First-principles data

With PBEsol, we obtain for a (110)-oriented 3C-gallium(III) phosphide surface (3.8 Å film) an ionization potential of 5.57 eV. Experiment gives the (110) surface of GaP (F-43m) an ionisation energy of 5.95 eV ((110) face).